| Crystal | Symmetry | Case | Theory | Remark | Calculated VBM–CBM gap [eV] | observed |
|---|---|---|---|---|---|---|
| InFe4Hf3 | R-3m | - | HSE06 | - | 0.00 | - |
| Hf3Mn2Ag | P4/mmm | at 5 GPa | HSE06 | - | 0.00 | - |
| Sc2O3 | Pbca | ε_biax = +1.2% in the (100) plane | DD-r2SCANH | - | 6.58 | unstrained Sc2O3 (Ia-3): band gap 5.7 eV |
| Rh2MgBa3O8 | P-3m1 | - | PBEsol | - | 0.00 | - |
| Sn2O3H2 | R-3 | - | DD-RSH-CAM | - | 5.27 | - |
| Ga5IrU | P4/mmm | under uniaxial strain of +1.5% in the [100] direction | HSE06 | - | 0.00 | - |
| Ni3Fe | Pmmn | -3% biaxial strain in the (001) plane | PBEsol+DMFT | - | 0.00 | - |
| Ga3PAsSb | P3m1 | under uniaxial strain of +2% in the [0001] direction | LDA | - | 0.00 | - |
| SbB4N5 | I-4 | constrained to the AlB4N5 lattice | PBEsol | doubtful: the gap is so narrow that the bands may be crossed or inverted | 0.03 | - |
| NiPt7 | Fm-3m | - | HSEsol | - | 0.00 | - |
| CaF2 | Fm-3m | -0.5% uniaxial strain along [111] | LDA | - | 6.94 | unstrained CaF2 (Fm-3m): band gap 12.0 eV (298 K) |
| orthorhombic TiCdO3 | Pnma | under uniaxial strain of -0.8% in the [001] direction | r²SCAN | - | 2.62 | unstrained TiCdO3 (Pnma): band gap 2.8 eV (powder, diffuse reflectance) |
| AuMgCa2N | P4/mmm | - | r²SCAN | - | 0.00 | - |
| MnMgO2 | P21/m | applied [100]–[010] shear of +0.75% | HSEsol | - | 3.71 | - |
| ordered AlP0.125As0.5Sb0.375 | R3m | constrained to the Ga8PAs4Sb3 lattice | HSE06 | - | 1.08 | - |
| HgAu2SiS2Se2 | Fmm2 | constrained to the Ag2HgSiS2Se2 lattice | HSE06 | - | 0.42 | - |
| TiMnSb2 | P-3m1 | up-up-down spin configuration | r²SCAN | - | 0.00 | - |
| InHg2AgSe4 | Fmm2 | - | PBEsol | - | 0.00 | - |
| Ga2Al4IrCe | P4/mmm | applied [110]–[001] shear of +2.25% | HSE06 | - | 0.00 | - |
| C6H22Br4N2Sn | P-1 | P = 3 GPa | RS-DDH | - | 6.47 | - |
| ordered CdSe0.6Te0.4 | R-3m | - | MS2 | - | 0.00 | CdSe0.6Te0.4 (hexagonal, P63mc): band gap 1.55 eV (film, optical absorption) |
| ordered KTa0.75Nb0.25O3 | Im-3m | ε_biax = -1% in the (111) plane | HSE06 | - | 3.32 | - |
| Mo6SnPb | Pm-3 | - | PBEsol+DMFT | - | 0.00 | - |
| Mn4N | Pm-3m | under uniaxial strain of +0.8% in the [111] direction | HSE06 | - | 0.00 | - |
| Nb2Ti2C3 | R-3m | - | OFR2 | - | 0.00 | - |
| Al5Ni2Ti | P2/m | - | PBEsol | - | 0.00 | - |
| Al2NbV3N2 | P3m1 | ε_biax = +3% in the (11-20) plane | PBEsol | - | 0.00 | - |
| ordered Zn0.4Hg0.6S0.4Te0.6 | Cm | - | r²SCAN | - | 0.00 | - |
| HfTi2Se6 | C2/m | -2.4% biaxial strain in the (001) plane | PBEsol | - | 0.00 | - |
| Sn6S5 | C2/m | under uniaxial strain of -0.8% in the [001] direction | PBEsol | - | 0.00 | - |
| NiPdGe | P4/nmm | - | HSE06 | - | 0.00 | - |
| Ga | Im-3m | - | HSE03 | - | 0.00 | Ga (phase not stated): band gap 0 eV (a metal, no gap) |